cubic ZrTa in Pm$\bar{3}$m, no. 221 by PBEsol => calculated density 11.54 g/cm^3, average nearest-neighbor distance ⟨d$_{NN}$⟩ 2.941 Å, a 3.396 Å, min. NN distance for Ta 2.941 Å
tetragonal Hf$_{4}$TaC$_{5}$ in I4/mmm, no. 139 by MS2 => density of states within about 0.2 eV of the Fermi energy 0.175 states/eV per atom
hexagonal NbW$_{2}$CN$_{2}$ in P$\bar{6}$m2, no. 187 by LDA => a 2.888 Å, c-axis lattice parameter 8.471 Å, calculated density 13.59 g/cm^3, average nearest-neighbor distance ⟨d$_{NN}$⟩ 2.176 Å, shortest Nb–X distance (X in the first shell) 2.212 Å, longest Nb–neighbour distance in the first coordination sphere 2.212 Å
orthorhombic ordered PbZr$_{0.5}$Ti$_{0.5}$O$_{3}$ in Pmm2, no. 25 by PBEsol (remark: doubtful) => effective mass of electrons 1.03 m_0
orthorhombic BNbO$_{4}$ in Cmmm, no. 65 by rev-vdW-DF2 => heat of formation -2.08 eV atom⁻¹
LiCrTe2 in P-3m1 by PET-OMat-S (machine-learned potential) => mean atomic volume 23.3 A^3/atom
GeCO4 in C2 by MACE-MPA-0+D3(BJ) (machine-learned potential) => mean atomic volume 14.3 A^3/atom
AgCu3Ni2Sn2 in Amm2, +3% biaxial strain in the (010) plane, other dimensions held by PBE => density of states within about 0.2 eV of the Fermi energy 0.494 states/eV per atom, elastic strain energy 19.45 meV atom⁻¹, average in-plane stress (σ$_{xx}$ + σ$_{yy}$)/2 (tensile > 0) 6.696 GPa
orthorhombic AlPb$_{2}$TaO$_{6}$ in Amm2, no. 38 by PBE => heat of formation -2.18 eV atom⁻¹
orthorhombic Cu$_{3}$TaSe$_{2}$S$_{2}$ in Cmm2, no. 35 by HSE06 => calculated minimum direct band gap 3.166 eV
cubic VH in Fm$\bar{3}$m, no. 225, on the lattice of NiH by PBEsol => average nearest-neighbor distance ⟨d$_{NN}$⟩ 1.835 Å, average of the 6 shortest interatomic distances from the V site 1.835 Å
monoclinic VCl$_{2}$ in C2/m, no. 12 by LDA => modulus of rigidity (Hill average) 19.01 GPa, Hill Young's modulus E$_{H}$ 48.32 GPa, highest spin moment of any atom 2.740 μ_B, Poisson's ratio from the Hill-averaged bulk and shear moduli 0.271
monoclinic SnWO$_{5}$ in Pm, no. 6, +1.5% biaxial strain in the (010) plane by PBE => effective mass of electrons 0.41 m_0
tetragonal LiSn$_{2}$SbBr$_{8}$ in P4mm, no. 99 by LDA (remark: doubtful) => density of states within about 0.4 eV of the Fermi energy 0.179 states/eV per atom
rhombohedral Cs$_{6}$OBr$_{4}$ in R$\bar{3}$c, no. 167, +0.8% biaxial strain in the (0001) plane by HSE06+D3(BJ) => calculated minimum direct band gap 2.872 eV
4H-Ge, +2.25% biaxial strain in the (0001) plane by GFN1-xTB (tight binding) => elastic strain energy 10.08 meV atom⁻¹, average in-plane stress (σ$_{xx}$ + σ$_{yy}$)/2 (tensile > 0) 2.751 GPa
Zr3Si3N8 in R-3m by PBEsol => calculated energy band gap 0.96 eV
trigonal ordered CdS$_{0.5}$Se$_{0.5}$ in P3m1, no. 156 by HSE06 => calculated minimum direct band gap 1.736 eV
TaP in P-6m2 by LDA (remark: without LO-TO splitting) => ω$_{max}$(Γ) 372 cm^-1; vs observed: TaP (I41md): highest zone-centre phonon 411 cm⁻¹ (single crystal, Raman at room temperature)
cubic SrI$_{2}$ in Fm$\bar{3}$m, no. 225 by PW91 => modulus of rigidity (Hill average) 7.63 GPa, Hill Young's modulus E$_{H}$ 20.71 GPa, single-crystal elastic constant C11 50.93 GPa, single-crystal elastic constant C12 10.86 GPa, single-crystal elastic constant C44 3.46 GPa
orthorhombic ordered AlSb$_{0.75}$As$_{0.25}$ in Amm2, no. 38, -0.8% biaxial strain in the (001) plane by PBE => mean atomic volume 28.3 A^3/atom
ScZn2Te3H in P-6m2, on the lattice of ScZn2Te3F by optB88-vdW => density of states within about 0.2 eV of the Fermi energy 0.163 states/eV per atom
trigonal TaTi$_{3}$Se$_{8}$ in P$\bar{3}$m1, no. 164, +1.2% biaxial strain in the (0001) plane by GFN1-xTB (tight binding) (remark: doubtful: it relaxed to a cell whose proportions differ from the given one's by over 8%) => density of states within about 0.4 eV of the Fermi energy 0.905 states/eV per atom, elastic strain energy 2.368 meV atom⁻¹, average in-plane stress (σ$_{xx}$ + σ$_{yy}$)/2 (tensile > 0) 1.238 GPa
tetragonal Pb$_{3}$SnSe$_{4}$ in P4/mmm, no. 123, +1.6% uniaxial strain along [110] by PBE => elastic strain energy 2.422 meV atom⁻¹, uniaxial stress (+ tensile, − compressive) 1.630 GPa